formula; space group; system; lab value; functional; remark; result
WSeTe; P-6m2; -; -; rev-vdW-DF2; -; cell volume per atom 23 Å³/atom
ScSbS3; -; nanosheet; -; WC; -; average electron effective mass 0.28 m0
Ag2InGaS4; I-4; -; -; PBE+D3(BJ); -; calculated energy gap 0.6 eV
K6NI3; Fm-3m; -; -; r²SCAN+D3(BJ); doubtful: it includes the strain energy of another functional's geometry; formation energy per atom -0.9 eV per atom
TiS2; P42/nmc; at 4 GPa; TiS2 (CdI2 type, P-3m1) at ambient pressure: band gap = 0.3 eV (single crystal); PW91; -; calculated energy gap 0.0 eV
IrNiCu; P3m1; -; -; DFT (r2SCAN); -; net spin moment 0.3 μB per atom
δ-HfN; -; -; volume = 11.53 Å³/atom (diffraction); AM05; -; cell volume per atom 11 Å³/atom
LaAlSc2O6; P-3m1; -; -; hybrid DFT (HSE06); -; calculated energy gap 4.5 eV